Calculated properties

crystal & space group & method & mean atomic volume [A^3/atom] & experiment \\
\hline
ordered Sn$_{0.125}$Si$_{0.875}$C & R3m & DFT-PBEsol & 11.0 & - \\
CBr$_{2}$Se$_{4}$ & Pna2$_{1}$ & rVV10 & 27.0 & volume = 26.82 Å³/atom (diffraction) \\